First-principles data

We ran WC on Sb3Te2 [R-3m, no. 166] (remark: doubtful: it relaxed to a cell whose proportions differ from the given one's by over 8%; without LO-TO splitting) and found that its highest-frequency Γ mode without LO–TO splitting is 152 cm-1.
When C [Fd-3m] (+3.38% shear strain between [001] and [110]) is calculated with AIREBO (force field) (remark: without LO-TO splitting), the highest-frequency Γ mode without LO–TO splitting is 1671 cm-1. Experiment gives unstrained C (diamond, Fd-3m) a highest zone-centre phonon of 1332 cm⁻¹ (single crystal, Raman).
We ran DFT (PBEsol) on TiZrGe [Pmm2, no. 25] (remark: without LO-TO splitting) and found that its highest-frequency Γ mode without LO–TO splitting is 304 cm-1.
We ran PET-MAD-S 1.6 (machine-learned potential) on ordered HgS0.25Se0.75 [P-4m2, no. 115] (remark: without LO-TO splitting) and found that its highest-frequency Γ mode without LO–TO splitting is 217 cm-1.
When BaSrZnF6 [Imm2, no. 44] is calculated with PET-MAD-S 1.6 (machine-learned potential) (remark: without LO-TO splitting), the highest-frequency Γ mode without LO–TO splitting is 388 cm-1.
When Ba2HfS2Se2 [I4/mmm, no. 139] (+2.4% biaxial strain parallel to (001)) is calculated with DFT (r2SCAN) (remark: without LO-TO splitting), the highest-frequency Γ mode without LO–TO splitting is 294 cm-1.
We ran DFT (PBEsol) on Zr2V2CN3 [Pm, no. 6] (remark: without LO-TO splitting) and found that its highest-frequency Γ mode without LO–TO splitting is 700 cm-1.
We ran hybrid DFT (HSE06) on Lu2RuNi3 [R-3m, no. 166] (biaxially strained by -3.6% in the (10-10) plane, cell otherwise fixed) (remark: without LO-TO splitting) and found that its highest-frequency Γ mode without LO–TO splitting is 333 cm-1.
We ran HISS on Ba3NP [P63/mmc, no. 194] (remark: without LO-TO splitting) and found that its highest-frequency Γ mode without LO–TO splitting is 497 cm-1.
We ran DFT (r2SCAN) on TiAu4 [I4/m, no. 87] (remark: without LO-TO splitting) and found that its highest-frequency Γ mode without LO–TO splitting is 202 cm-1.
We ran PET-OMat-S (machine-learned potential) on Ta4SiC2As [P-6m2, no. 187] (remark: without LO-TO splitting) and found that its highest-frequency Γ mode without LO–TO splitting is 631 cm-1.
We ran r²SCAN+D3(BJ) on epsilon-InSe (uniaxially strained by +1% along [11-20]) (remark: without LO-TO splitting) and found that its highest-frequency Γ mode without LO–TO splitting is 227 cm-1. Experiment gives unstrained InSe (P-6m2) a highest zone-centre phonon of 226 cm⁻¹ (Raman scattering).
We ran optPBE-vdW on GaCl [C2/m, no. 12] (sheared by +2.4% between the [100] and [010] axes) (remark: without LO-TO splitting) and found that its highest-frequency Γ mode without LO–TO splitting is 298 cm-1.
When NiGe [P4/nmm, no. 129] (-1.5% biaxial strain parallel to (110)) is calculated with hybrid DFT (HSE06) (remark: without LO-TO splitting), the highest-frequency Γ mode without LO–TO splitting is 304 cm-1.
We ran r²SCAN+D3(BJ)-ATM on ordered Cd0.5Mg0.5S [Pmn21, no. 31] (uniaxially strained by -2.4% along [001]) (remark: without LO-TO splitting) and found that its highest-frequency Γ mode without LO–TO splitting is 359 cm-1.
When cubic InP [F-43m, no. 216] is calculated with GFN1-xTB (tight binding) (remark: without LO-TO splitting), the highest-frequency Γ mode without LO–TO splitting is 332 cm-1. In experiments on it, the highest zone-centre phonon is 306.9 cm⁻¹ (zinc blende (B3), confocal micro-Raman).